Compound, Space group, Functional, Remark, Highest-frequency Γ mode without LO–TO splitting [cm⁻¹], expt.
orthorhombic Li2Ti5Mo3O20, No. 30, r²SCANh, without LO-TO splitting, 947, -
GeO2, C2/m, B3LYP, without LO-TO splitting, 815, "GeO2 (rutile, P42/mnm): highest zone-centre phonon 870 cm⁻¹ (B2g Raman)"
rhombohedral NaTaO3, No. 167, r²SCANh, without LO-TO splitting, 971, -
orthorhombic CuBe2BS4, No. 26, r²SCAN, without LO-TO splitting, 690, -
ZrNbO3N, P21/c, HSE, without LO-TO splitting, 823, -
monoclinic Sr3Lu4O9, No. 10, r²SCAN0, without LO-TO splitting, 553, -
triclinic ordered Li4Al3Ti3Ta0.5Nb4.5O25, No. 1, r²SCAN, without LO-TO splitting, 1057, -
orthorhombic TaO(AsO4), No. 36, r²SCAN, without LO-TO splitting, 1057, -
rhombohedral ordered PbZr0.5Ti0.5O3, No. 160, HSE, without LO-TO splitting, 815, -
triclinic Sc2(CH2O2N)(OCN)(OH)3F, No. 1, HSE, without LO-TO splitting, 3823, -
monoclinic Zn8Si18O41(BO3)2, No. 5, r²SCAN, without LO-TO splitting, 1428, -
Ba3AlO4F, I4/mcm, r²SCAN, without LO-TO splitting, 702, -
tetragonal SiO2, No. 122, r²SCAN, without LO-TO splitting, 1131, "SiO2 (rutile (stishovite), P42/mnm): highest zone-centre phonon 967 cm⁻¹ (Raman scattering)"
monoclinic SmAcBe2O5, No. 5, r²SCAN, without LO-TO splitting, 866, -
tetragonal ordered Mg0.2Hg0.8S, No. 119, r²SCAN+rVV10, without LO-TO splitting, 353, -
PbHfF6, Cmme, r²SCAN, without LO-TO splitting, 571, -